Simulation summary

PET-OMat-S (machine-learned potential) gives Hf3Zr in Pmm2 (-2.4% biaxial strain in the (010) plane) a cell volume per atom of 22 Å³/atom.

GFN1-xTB (tight binding) predicts that wurtzite BP (under an applied pressure of 2.5 GPa) has a cell volume per atom of 12 Å³/atom. When BP (F-43m) at ambient pressure is measured, the volume is 11.68 Å³/atom (diffraction).